DFT results

At the r2SCAN level, B1 hafnium nitride (remark: without LO-TO splitting) shows a top optical phonon of 493 cm-1.
According to LDA, cubic PdBe5 (F-43m, #216) (remark: without LO-TO splitting) has a top optical phonon of 879 cm-1.
At the GFN1-xTB (tight binding) level, alpha-tin (Fd-3m, #227) (+1% biaxial strain parallel to (001), zero out-of-plane strain) (remark: without LO-TO splitting) shows a top optical phonon of 210 cm-1. As measured, Sn (diamond cubic (alpha-Sn), Fd-3m) has a highest zone-centre phonon of 198 cm⁻¹ (film, 300 K, Raman spectroscopy).
According to PBEsol, KO3Br (R3m) (remark: without LO-TO splitting) has a top optical phonon of 770 cm-1.
According to PBEsol, hcp silver (uniaxial strain ε = +2% along [1-100]) (remark: without LO-TO splitting) has a top optical phonon of 178 cm-1.
According to PBEsol, tetragonal PbCdSe2 (P-4m2, #115) (remark: without LO-TO splitting) has a top optical phonon of 161 cm-1.
According to PBE, CsCl-type AgLi (Pm-3m, #221) (remark: without LO-TO splitting) has a top optical phonon of 311 cm-1.
At the PBEsol level, hexagonal close-packed strontium (remark: without LO-TO splitting) shows a top optical phonon of 95 cm-1.
At the MACE-MPA-0 (machine-learned potential) level, orthorhombic Ta2CSi (Pmm2, #25) (remark: without LO-TO splitting) shows a top optical phonon of 386 cm-1.
At the SevenNet-l3i5 (machine-learned potential) level, trigonal GaYN2 (P3m1, #156) (remark: without LO-TO splitting) shows a top optical phonon of 596 cm-1.
At the PBEsol level, trigonal Bi2Mg2Sr (P-3m1, #164) (remark: without LO-TO splitting) shows a top optical phonon of 226 cm-1.
At the PBEsol level, rhombohedral Al2ScGaN4 (R-3m, #166) (remark: without LO-TO splitting) shows a top optical phonon of 758 cm-1.
According to MACE-MPA-0 (machine-learned potential), silver subfluoride (Ag2F) (P-3m1, #164) (uniaxial strain ε = -1% along [1-100]) (remark: without LO-TO splitting) has a top optical phonon of 246 cm-1.
At the LDA level, tetragonal lithium gallium selenide (LiGaSe2) (I-42d, #122) (remark: without LO-TO splitting) shows a top optical phonon of 365 cm-1.
At the r2SCAN level, tetragonal AlNb2Ti (P4/mmm, #123) (remark: without LO-TO splitting) shows a top optical phonon of 304 cm-1.
According to PBEsol, trigonal GeSi3 (P3m1, #156) (biaxially strained by +1.6% in the (0001) plane) (remark: without LO-TO splitting) has a top optical phonon of 473 cm-1. Experiment gives Si0.75Ge0.25 (diamond-type random alloy, Fd-3m) a highest zone-centre phonon of 502 cm⁻¹ (film, 300 K, Raman scattering).
According to PBEsol, trigonal Mg2HgS3 (P3m1, #156) (remark: without LO-TO splitting) has a top optical phonon of 364 cm-1.
According to PBEsol, YNiSb (F-43m) (at 1.5 GPa) (remark: without LO-TO splitting) has a top optical phonon of 208 cm-1.
At the optB86b-vdW level, AlN (F-43m) (remark: without LO-TO splitting) shows a top optical phonon of 649 cm-1. When AlN (F-43m) is measured, the highest zone-centre phonon is 646 cm⁻¹ (film, infrared spectroscopic ellipsometry).
At the r2SCAN level, B1 scandium arsenide (remark: without LO-TO splitting) shows a top optical phonon of 232 cm-1.
According to PBEsol, cubic Au5Cd (F-43m, #216) (remark: without LO-TO splitting) has a top optical phonon of 241 cm-1.
According to PBEsol, trigonal NbWCSi (P3m1, #156) (remark: without LO-TO splitting) has a top optical phonon of 645 cm-1.
At the MEAM (force field) level, rocksalt titanium nitride (Fm-3m, #225) (uniaxial strain ε = +2.4% along [111]) (remark: without LO-TO splitting) shows a top optical phonon of 537 cm-1.
At the PBEsol level, tetragonal Cu2ScSi2 (I4/mmm, #139) (remark: without LO-TO splitting) shows a top optical phonon of 521 cm-1.
At the PBEsol level, cubic calcium fluoride (CaF2) (Fm-3m, #225) (pressurized to 5 GPa) (remark: without LO-TO splitting) shows a top optical phonon of 348 cm-1. Measurements on CaF2 (fluorite, Fm-3m) at ambient pressure find a highest zone-centre phonon of 323 cm⁻¹ (single crystal, 300 K, Raman spectroscopy).
According to r2SCAN, ZrN (P63/mmc) (remark: without LO-TO splitting) has a top optical phonon of 624 cm-1.
According to PET-OMAD-S (machine-learned potential), YZn5 (P6/mmm) (remark: without LO-TO splitting) has a top optical phonon of 249 cm-1.
At the PET-OMAD-S (machine-learned potential) level, chalcopyrite copper gallium telluride (I-42d, #122) (remark: without LO-TO splitting) shows a top optical phonon of 202 cm-1.
At the PBEsol level, rhombohedral MgHgSe2 (R3m, #160) (remark: without LO-TO splitting) shows a top optical phonon of 270 cm-1.
According to PBEsol, tetragonal TcKSe4 (I41/a, #88) (remark: without LO-TO splitting) has a top optical phonon of 340 cm-1.
According to PET-OMAD-S (machine-learned potential), trigonal AlCuAg (P3m1, #156) (remark: without LO-TO splitting) has a top optical phonon of 344 cm-1.
At the PBEsol level, rhombohedral ScKO2 (R-3m, #166) (remark: without LO-TO splitting) shows a top optical phonon of 520 cm-1.